PET-OMAD-S (machine-learned potential) gives wurtzite HgTe a formation enthalpy of -0.13 eV/atom. Measurements on HgTe (F-43m) find a formation enthalpy of -7.6 kcal/mol (298 K).
B3PW91 predicts that SiGe$_{7}$ in #115 (at 4.5 GPa) has a computed bandgap energy of 1.31 eV.
PBEsol predicts that Rb$_{2}$MoWCl$_{12}$ in #166 (+1.5% biaxial strain in the (0001) plane) (remark: doubtful: the average over energy may be far from the value at the Fermi level itself, and can even change the other way) has a density of states within about 0.4 eV of the Fermi energy of 0.547 states/eV per atom.
MACE-MPA-0 (machine-learned potential) predicts that NiCu$_{6}$ in #12 has a formation enthalpy of 0.00 eV/atom.
rMS-RPBEl gives hexagonal CaCo₃CuB in P6/mmm a computed bandgap energy of 0.00 eV.
WC gives Ca$_{2}$Sn$_{2}$SeS$_{3}$ in #139 a computed bandgap energy of 0.00 eV.
optB86b-vdW gives Hf$_{2}$ZrVN$_{4}$ in #47 a density of states within about 0.2 eV of the Fermi energy of 0.527 states/eV per atom and a largest on-site spin moment of 0.000 μB.
PBEsol predicts that Rb$_{2}$PdF$_{3}$Cl in #38 has a lowest zone-centre optic mode frequency (negative when imaginary) of 68.78 cm^-1.
r²SCAN+D3(BJ)-ATM gives C$_{12}$H$_{16}$CdN$_{2}$Te$_{8}$ in #12 a computed bandgap energy of 0.00 eV.
r2SCAN gives Pt$_{3}$Cu$_{2}$Al in #65 an average volume per atom of 13.7 Å^3/atom.
HSE06 gives Mg$_{2}$Sc$_{6}$O in #225 a lowest zone-centre optic mode frequency (negative when imaginary) of 56.99 cm^-1.
DD-RSH-CAM predicts that C3H5NSe2 in P-1 (on the lattice of C3H5NS2) has a computed smallest direct gap of 4.067 eV.
PBEsol gives AuCd$_{2}$InSe$_{4}$ in #121 an average volume per atom of 27.7 Å^3/atom.
MACE-MPA-0 (machine-learned potential) gives V$_{2}$Rh$_{3}$Pt in #65 (+4.5% shear strain between [010] and [001]) a strain energy E$_{s}$ of 10.54 meV atom⁻¹ and a shear stress component of 5.267 GPa.
MN15 predicts that LiBa$_{4}$TaNb$_{2}$O$_{12}$ in #139 has a computed smallest direct gap of 5.972 eV.
HSE06 predicts that CsGeSbI$_{6}$ in #163 has a density of 3.944 g/cm^3, a ⟨d$_{NN}$⟩ of 3.112 angstrom, a length of lattice vector a of 7.748 angstrom and a lattice parameter c of 17.64 angstrom.
Stillinger-Weber (force field) predicts that Cd$_{2}$Zn$_{5}$S$_{5}$Se$_{2}$ in #160 has a lowest zone-centre optic mode frequency (negative when imaginary) of 36.41 cm^-1.
r2SCAN predicts that LaGe in #194 (started as NiAs type) has an average volume per atom of 31.0 Å^3/atom. As measured, LaGe (Cmcm) has a volume of 26.46 Å³/atom (diffraction).
PET-OMat-S (machine-learned potential) predicts that Li$_{3}$In$_{2}$ in #166 (+1% biaxial strain in the (0001) plane, other dimensions held) has a strain energy E$_{s}$ of 1.079 meV atom⁻¹ and an average in-plane stress (tensile positive) of 0.874 GPa.
OFR2 predicts that BaSn$_{2}$ in #191 has an average volume per atom of 34.4 Å^3/atom. Measurements on BaSn2 (P-3m1) find a volume of 34.65 Å³/atom (293 K, diffraction).
mBEEF gives CuAu-ordered CuGaTe$_{2}$ a median optical excitation energy of 3.183 eV.
HSE06+D3(BJ) gives stibnite Sb$_{2}$S$_{3}$ (-1.5% uniaxial strain along [001]) a computed bandgap energy of 1.80 eV. When unstrained Sb2S3 (antimonite, Pnma) is measured, the band gap is 1.7 eV.
r2SCAN gives In$_{5}$Te$_{6}$ in #12 (-3% biaxial strain in the (010) plane) a length of lattice vector a of 7.261 angstrom, a length of lattice vector b of 13.28 angstrom, a lattice parameter c of 7.281 angstrom, a density of 6.729 g/cm^3, a ⟨d$_{NN}$⟩ of 2.975 angstrom and a distance from tellurium to the closest atom in its first coordination shell of 2.974 angstrom.
PBEsol gives Co2P2O7 in C2/m (spins up-up-down) a largest on-site spin moment of 2.607 μB and an E − E(parallel-spin start) of -4.538 meV per Co atom.